Crystal, Symmetry, Case, Method, Remark, Result, expt.
ScTiN2, No. 99, -, GGA-PBE, -, crystal density 4.800 g/cc; mean nearest-neighbour (NN) spacing 2.137 Å; unit-cell parameter a 3.095 Å; c 13.09 Å, -
La3InC, Pm-3m, -, PET-OMat-S (machine-learned potential), -, G_VRH 35.16 GPa; Hill Young's modulus EH 86.42 GPa; C11 102.1 GPa; C12 28.62 GPa; C44 34.15 GPa; Poisson's ratio (Voigt–Reuss–Hill average) 0.229, -
Sc2AgCuCl8, No. 81, +4.5% isotropic strain within the (110) plane, GGA-PBEsol, -, calculated minimum direct band gap 2.099 eV, -
In3GaAs2Bi2, R3m, on the lattice of In3GaAs2Sb2, GGA-PBE, -, mean nearest-neighbour (NN) spacing 2.681 Å; mean distance d_avg of the 4 nearest atoms from the Bi site 2.795 Å, -
WMoS2Se2, No. 6, -3% isotropic strain within the (001) plane, HSE06@PBE, -, calculated band gap 1.5 eV, "WMoS2Se2 (alloy, P63/mmc): optical gap = 1.74 eV (nanostructure, UV-Vis absorbance)"
triiron silicide (Fe3Si), No. 225, -, r²SCAN, doubtful, cell volume per atom 11 Å^3/atom, volume = 11.24 Å³/atom (diffraction)
Rb2KCrF6, Fm-3m, on the lattice of Rb2AgCrF6, GGA-PBE, -, net magnetization 0.3 μB/atom, -
Sn3SSeTe, No. 156, -, GGA-PBEsol, -, cell volume per atom 27 Å^3/atom, -
VSnS4, No. 156, -0.5% isotropic strain within the (0001) plane, PBE+D3(BJ), -, εzz (z normal to the (0001) plane) 0.309 %, -
LiReSbBi, I4/mmm, -, GGA-PBE, -, net magnetization 0.0 μB/atom, -
Ba3ZrTi2O9, Cmmm, -, GGA-PBE, -, cell volume per atom 14 Å^3/atom, -
Ni2Pd, No. 164, -, SevenNet-l3i5 (machine-learned potential), -, C44 54.03 GPa; Poisson's ratio (Voigt–Reuss–Hill average) 0.336; isotropic aggregate VP 5.153 km s⁻¹; shear sound speed (polycrystalline) 2.563 km s⁻¹; elastic-constant Debye temperature TD 367.3 K, -